{"compound": "molybdenum–indium neutral-atom pair in isolation", "system": "lowest electronic state found, classical scattering by the repulsive part of the potential, by centre-of-mass energy", "method": "scalar-relativistic CCSD(T)", "remark": "not checked against measurements; less sure, as one determinant describes the pair poorly", "momentum-transport cross section for collisions at 100 eV [Å²]": 5.27, "momentum-transport cross section for collisions at 300 eV [Å²]": 3.28, "momentum-transport cross section for collisions at 1000 eV [Å²]": 1.85, "momentum-transport cross section for collisions at 3000 eV [Å²]": 1.01}
{"compound": "the reaction Co(tmeda)* → Co(CH3N(CH2)CH2CH2N(CH3)CH3)* + H* on Si-terminated CoSi2(111)", "system": "tmeda: tetramethylethylenediamine", "method": "optB88-vdW//rev-vdW-DF2", "remark": "the same calculation in rev-vdW-DF2 missed its lab check", "Ea from the adsorbed reactant [eV]": 1.27}
{"compound": "amorphous mixed oxide of indium, gallium and zinc in the atomic proportions 5:1:3", "system": "Zn atom (bonded to 4 O; 3.91 Å from the defect) at interstitial H (charge -1; as H on metal; nearest metals In at 1.8 Å, In at 2.3 Å, In at 2.4 Å, Zn at 2.7 Å and In at 3.4 Å)", "method": "r2SCAN", "remark": "not checked against measurements; a learned potential made the glass; usually not the lowest form at this charge; includes a lasting rearrangement of the glass; without the cell's charged background, about 0.2 eV higher per unit of positive charge; with the core hole its sign may differ", "Zn 1s binding energy shift in the initial-state approximation, relative to the Zn mean in the pristine film [eV]": 0.16, "initial-state Zn 1s core-level binding energy shift relative to the same atom in the defect-free structure [eV]": 0.03}
{"compound": "β-Si3N4(0001) surface with 6.0 NH2 and 6.0 NH groups per nm²", "system": "surface N atom (bonded to 2 H and Si, and to Si of the adsorbate; donating an H bond to N; level with the adsorbate-free surface's top heavy atom) beside intact adsorbed SiCl4, coverage 0.67 per nm²", "method": "r2SCAN on r2SCAN+rVV10 geometries", "ground-state Bader charge of N [e]": -1.80, "final-state partial charge on N from Bader analysis, including the charge of the core hole [e]": -1.56}
{"compound": "silver–tin neutral-atom pair in isolation", "system": "lowest electronic state found, classical scattering by the repulsive part of the potential, by centre-of-mass energy", "method": "scalar-relativistic r2SCAN", "remark": "not checked against measurements", "momentum-transport cross section for collisions at 100 eV [Å²]": 5.36, "momentum-transport cross section for collisions at 300 eV [Å²]": 3.52, "momentum-transport cross section for collisions at 1000 eV [Å²]": 1.96, "momentum-transport cross section for collisions at 3000 eV [Å²]": 1.08}
{"compound": "pristine (0001) face of the α polymorph of Al2O3", "system": "ordered monolayer of the carboxylic acid C12H22O2 (R-COOH → RCOO* + H*, R = undec-10-enyl, H* on a surface anion)", "method": "optB88-vdW on rev-vdW-DF2 geometries", "remark": "this kind of calculation missed its lab check", "molecular areal density of lowest energy per molecule (candidates 2.56, 3.41 and 5.11) [molecules/nm²]": 3.41}
{"compound": "free-standing (101) slab of tetragonal (P42/nmc) Hf0.5Zr0.5O2 with 5 cation layers", "system": "indexed on a 3.6 × 3.6 × 5.2 Å cell, Hf and Zr in alternate planes, with 3 HCl taken up on each face per 45 Å² cell", "method": "r2SCAN+rVV10", "remark": "the same calculation in HSE06 missed its lab check; it may have no barrier to the lower form; sensitive to the arrangement of H; only metastable; the k-mesh can miss a band edge", "ionisation potential from the bulk valence band maximum at the higher-vacuum-level face [eV]": 8.92, "ionisation energy I from bulk Ev at the face with lower E_vac [eV]": 8.55}
{"compound": "HCl-covered hydroxylated monoclinic HfO2(-111) (terminal OH 2.3 nm⁻², bridging OH 2.3 nm⁻², HCl 6.1 nm⁻²)", "system": "removal of one surface atom as HfCl4(g), 1.31 nm² cell", "method": "HSE06//r2SCAN+rVV10", "remark": "not checked against measurements; an upper bound", "removal energy at the easiest site found, with any ligands taken from the surface [eV]": 4.40}
{"compound": "orthorhombic Pca2_1 ZrO2 with Y and Ti on 6.25% and 3.12% of the cation sites and compensating V_O on 1.56% of the O sites", "system": "stress-free, one quasi-random Zr29Y2TiO63 cell", "method": "r2SCAN+rVV10", "Q_Bader(Y), mean [e]": 2.25, "Q_Bader(Zr), mean [e]": 2.69, "Q_Bader(Ti), mean [e]": 2.32, "Q_Bader(O), mean [e]": -1.34}
{"compound": "amorphous mixed oxide of indium, gallium and zinc in the atomic proportions 4:2:3", "system": "O atom (bonded to 2 In and 1 Zn; 3.66 Å from the defect) at an O vacancy (charge +2; the missing O was bonded to 3 In and 1 Ga; nearest metals In at 2.0 Å, In at 2.4 Å, In at 2.7 Å, Ga at 2.9 Å and In at 3.2 Å)", "method": "LAK on r2SCAN geometries", "remark": "such values missed their lab check; a learned potential made the glass", "nuclear quadrupole coupling constant C_Q of ¹⁷O [MHz]": 4.28}
{"compound": "gas-phase dissociation Co(MeCp)(CO)2⁺ → Co(MeCp)(CO) + CO⁺", "method": "ωB97M-V//ωB97X-D3(BJ)", "remark": "not checked against measurements; the double hybrid and the other functionals disagree", "dissociation energy at 0 K [eV]": 8.65}
{"compound": "rhodium metal", "space_group": "#225", "system": "substitutional Ag on the Rh site at the 1/2⟨110⟩ 60° dislocation, Burgers vector 1/2⟨110⟩, line along ⟨110⟩, glide plane (111), one defect per 8.0 Å of line", "method": "PBEsol", "Ag nearest-neighbour distance at the dislocation core [Å]": 2.64, "Löwdin atomic charge of Ag at the dislocation core [e]": 0.47, "distance of the lowest-energy site from the dislocation core centre [Å]": 3.0, "excess Voronoi volume of the lowest-energy site, evaluated in the undecorated dislocation core [%]": 7.3}
{"compound": "L10 CuAu", "space_group": "#123", "method": "PBEsol", "remark": "the lattice has imaginary phonons at 295 K in one or more functionals", "lattice parameter a [Å]": 2.8138, "unit-cell parameter c [Å]": 3.5899, "experiment": "a = 2.8, c = 3.67 Å (diffraction)"}
{"compound": "Langmuir–Hinshelwood step ScI* + H* → Sc* + HI* on the Al/Sc-terminated (111) face of Al3Sc", "method": "harmonic transition-state theory on r2SCAN+rVV10//rev-vdW-DF2", "remark": "the same calculation in rev-vdW-DF2 missed its lab check on barriers; no saddle, and the path may rise further", "log10 k_fwd (s⁻¹ per site, unit coverages) at 200 °C": -17.3, "log10 k_fwd (s⁻¹ per site, unit coverages) at 300 °C": -11.7, "log10 k_fwd (s⁻¹ per site, unit coverages) at 400 °C": -7.8}
{"compound": "Cu", "space_group": "Fm-3m", "system": "C-N pair (interstitial C and interstitial N), 108-site supercell", "method": "RPBE on rescaled r2SCAN geometries", "remark": "not checked against measurements; may not be converged with the k-mesh; only an order of magnitude, with no vibrational entropy", "log₁₀ Keq for the pairing reaction X + Y ⇌ XY at 100 °C (dilute limit, concentrations normalized per host atom)": 2.5, "log₁₀ Keq for the pairing reaction X + Y ⇌ XY at 400 °C (dilute limit, concentrations normalized per host atom)": 1.8}
{"compound": "bare (010) surface plane of NiSi (Pnma indexing, shortest cell edge along b)", "system": "HfCl4 adsorbed, 1.13 nm² cell, gas at 10 Pa", "method": "transition-state theory on optB88-vdW//r2SCAN+rVV10", "remark": "not checked against measurements; includes a rearrangement of the surface; the slab has a lower form", "log10 θeq of the intact molecule at 250 °C, neglecting reactions": -0.1}